DFT results

Within r2SCANh, chalcopyrite silver indium disulfide is found to have a cell volume per atom of 24.6 Å³ per atom. In the lab, it shows a volume of 24.16 Å³/atom (diffraction).

Within r²SCAN, Ca3TiOS4 (space group C2/m) is found to have a cell volume per atom of 20.3 Å³ per atom.